DFT results

HSE06 run on ordered ReSe0.5S1.5 [Imm2, No. 44] finished: calculated electronic band gap = 1.25 eV
r2SCAN+rVV10 run on Ag2MgO4 [I41/a, No. 88] finished: calculated electronic band gap = 1.35 eV
PBE0 run on Br3F13Sr2 [P-1, No. 2] finished: calculated electronic band gap = 6.17 eV
HSE06 run on Be5CN2 [I-4m2] finished: calculated electronic band gap = 2.97 eV
HSE06 run on AsLiO5Pt [P-1, No. 2] finished: calculated electronic band gap = 4.02 eV
r2SCAN+rVV10 run on KLiMgS4Si [I-4, No. 82] finished: calculated electronic band gap = 3.71 eV
HSEsol run on HfMg3N5Ta [P-1, No. 2] finished: calculated electronic band gap = 1.79 eV
HSE06 run on Ba3InN3 [P63/m, No. 176] finished: calculated electronic band gap = 1.05 eV
G0W0 with spin-orbit coupling run on rhombohedral BaO3Ti [R3m, No. 160] finished: calculated electronic band gap = 4.44 eV [experiment: BaO3Ti (P4mm): band gap = 3.3 eV (n-type)]
r2SCAN run on Ag3Al4Ga2 [P-3m1, No. 164] finished: calculated electronic band gap = 0.00 eV
r2SCAN run on CsMgH3 [R-3m] finished: calculated electronic band gap = 3.28 eV
HSE06 run on BClMg2N2 [P63/mmc, No. 194] finished: calculated electronic band gap = 4.36 eV
r2SCANh run on InPa3N6 [Cmc21] finished: calculated electronic band gap = 2.61 eV
HSE06 run on I3In [Fddd, No. 70] finished: calculated electronic band gap = 2.43 eV [experiment: I3In (P21/c): optical gap = 2.71 eV (from a Tauc plot for indirect transitions, at an unstated temperature, by diffuse reflectance, on a powder)]
r2SCAN run on δ-B3LaO6 finished: calculated electronic band gap = 5.03 eV
HSE06 run on B2O12Pd3Zn6 [Cmmm, No. 65] finished: calculated electronic band gap = 2.30 eV